## ordered Hf<sub>0.25</sub>Zr<sub>0.75</sub>S<sub>2</sub>, nanosheet
r2SCAN results
ionization energy: 6.80 eV

## cerium hexaboride (Pm-3m)
revPBE results
remark: doubtful
density of states within about 0.2 eV of the Fermi level: 0.726 states/eV per atom
spin polarisation near the Fermi level: 64.69 %

## ordered Mg<sub>0.8</sub>Zn<sub>0.2</sub>O (I4/mmm)
SevenNet-l3i5 (machine-learned potential) results
energy of formation: -2.42 eV/atom

## hcp Ni (P63/mmc)
r2SCAN+rVV10 results
volume: 10.4 Å³/atom
experiment: Ni (Fm-3m): volume = 10.94 Å³/atom (293 K, diffraction)

## TiSi<sub>3</sub>O<sub>8</sub> (P3m1)
PBEsol results
calculated band gap: 4.29 eV

## Hf<sub>3</sub>ScTi<sub>4</sub>Si<sub>8</sub> (Pm), +0.8% biaxial strain in the (001) plane
r2SCAN results
density of states within about 0.4 eV of the Fermi level: 0.374 states/eV per atom

## ordered Hf<sub>0.5</sub>Zr<sub>0.5</sub>Cl<sub>4</sub> (P2), +1.5% biaxial strain in the (001) plane
PBE+D3(BJ) results
energy relative to the unstrained cell: 0.808 meV/atom
mean in-plane stress, positive in tension: 0.462 GPa

## NiPd (R-3m)
PBE results
density of states within about 0.2 eV of the Fermi level: 1.666 states/eV per atom
mean Fermi velocity: 2.806 10⁵ m/s
spin polarisation near the Fermi level: -78.67 %
largest spin moment on one atom: 0.832 μB
energy relative to the P4/mmm structure: 31.31 meV/atom

## S (P3221)
r2SCAN results
calculated band gap: 2.16 eV
experiment: S (Fddd): band gap = 2.65 eV (298 K)

## ordered Hf<sub>0.75</sub>Ti<sub>0.25</sub>N (Imm2)
r2SCAN results
volume: 11.1 Å³/atom

## AlBSb2, sheet
PBEsol results
remark: without LO-TO splitting
top optical phonon: 675 cm-1

## ordered SiZr<sub>0.5</sub>Ti<sub>0.5</sub>O<sub>4</sub> (Pmm2)
PBEsol results
energy of formation: -2.69 eV/atom

## GeCO<sub>4</sub> (C2), at 7.5 GPa
HSE06 results
calculated band gap: 5.29 eV

## Mg<sub>4</sub>Sb<sub>2</sub>Se (P4/mmm)
PBEsol+SOC results
density of states within about 0.2 eV of the Fermi level: 0.388 states/eV per atom

## Hf2ZrNbO8 (P-4m2), +0.75% uniaxial strain along [110]
PBE results
volume: 11.2 Å³/atom

## Mo<sub>3</sub>Fe<sub>3</sub>Al<sub>2</sub> (R-3m)
PW91 results
calculated band gap: 0.00 eV

## ordered NaAuTe<sub>0.5</sub>Se<sub>0.5</sub> (P4mm), at 1.5 GPa
r2SCAN results
volume: 22.5 Å³/atom

## Mo3ReS8 (Pmm2), -0.5% uniaxial strain along [001]
PBE+D3(BJ) results
volume: 17.1 Å³/atom

## Fe<sub>3</sub>SeO<sub>6</sub> (R3)
r2SCAN results
density: 5.106 g/cm³
mean distance to the nearest neighbour: 1.881 Å
lattice constant a: 5.252 Å
lattice constant c: 13.99 Å
mean distance from the Se site to its 3 nearest neighbours: 1.830 Å

## BaCaTi2O6 (P4mm)
PW91 results
remark: doubtful
hole mass (harmonic mean over directions): 1.288 m_e

## ordered W<sub>0.5</sub>Mo<sub>0.5</sub>O<sub>3</sub> (Pmc2<sub>1</sub>), +1.5% biaxial strain in the (001) plane, other dimensions held
vdW-DF-C09 results
calculated band gap: 1.45 eV

## ordered Hf<sub>0.25</sub>Ti<sub>0.75</sub>O<sub>2</sub> (Immm), -0.75% uniaxial strain along [010]
r2SCAN results
calculated smallest direct gap: 2.490 eV

## H2HgSnO4 (Pmc2_1), +2% equibiaxial strain in (001)
r2SCAN results
energy relative to the unstrained cell: 3.930 meV/atom
mean in-plane stress, positive in tension: 3.006 GPa

## ordered NiGe<sub>0.5</sub>Si<sub>0.5</sub> (P2<sub>1</sub>/m), -2.4% biaxial strain in the (001) plane
PBEsol results
density of states within about 0.2 eV of the Fermi level: 0.311 states/eV per atom
energy relative to the unstrained cell: 13.69 meV/atom
mean in-plane stress, positive in tension: -7.202 GPa